Simulation summary

Sc2InN3 in P-3m1
functional: GW (G0W0 from PBE)
calculated Eg: 2.02 eV

cubic strontium tin oxide in Pm-3m
functional: PBEsol
isotropic shear modulus μ (Hill approximation): 94.00 GPa
E_Hill: 235.0 GPa
C11: 306.7 GPa
C12: 81.81 GPa
C44: 83.37 GPa

HfPtSe4 in C2/m
functional: PBE+D3(BJ)
ΔEf: -0.75 eV atom⁻¹

RbBe2BO3F2 in R32
functional: PBE
orientationally averaged effective hole mass (harmonic average): 2.654 m0

Rb2PtF6 in P-3m1
functional: HSE06
calculated Eg: 4.77 eV

HfCo2 in Fd-3m
functional: PBEsol
ΔEf: -0.41 eV atom⁻¹
experiment: formation enthalpy -118 kJ/mol (by direct synthesis calorimetry)

Ag2HgGe in F-43m
functional: PET-MAD-S 1.6 (machine-learned potential)
lowest optical-branch frequency at the BZ center (negative for an imaginary mode): 31.04 1/cm

InGaSe2 in P4/mmm, +4.5% biaxial strain in the (001) plane, other dimensions held
functional: PET-OMAD-S (machine-learned potential)
lowest optical-branch frequency at the BZ center (negative for an imaginary mode): -40.49 1/cm

ordered Si0.5Sn0.5 in Pmma
functional: vdW-DF-C09
remark: without LO-TO splitting
ω_max(Γ): 410 1/cm

Ru6Ge2Si in P-6
functional: PW91
mean atomic volume: 14.3 Å^3/atom

hafnium germanate in C2/m
functional: PBEsol
remark: doubtful
orientationally averaged effective hole mass (harmonic average): 2.303 m0

B3AlP3As in P3m1
functional: PBEsol
C44: 72.37 GPa
Poisson's ratio (Voigt–Reuss–Hill average): 0.208
Vickers hardness predicted by an empirical model: 13.72 GPa
longitudinal acoustic velocity (polycrystalline average): 8.562 km/s
polycrystalline shear wave velocity: 5.201 km/s
θD from the mean sound velocity: 709.1 K

BiVS4 in P2/m, under uniaxial strain of -1.5% in the [010] direction
functional: LDA
remark: doubtful: the average over energy may be far from the value at the Fermi level itself, and can even change the other way
density of states N(E) averaged over approximately EF ± 0.2 eV: 0.362 states/eV per atom

PrBiSe2Cl2 in P4mm
functional: TPSS
magnetization M: 0.33 Bohr magnetons per atom

NiCuSn2 in Pmma
functional: SevenNet-l3i5 (machine-learned potential)
remark: without LO-TO splitting
ω_max(Γ): 265 1/cm

Y2ZrNb in Pmm2
functional: PBEsol
mean atomic volume: 24.3 Å^3/atom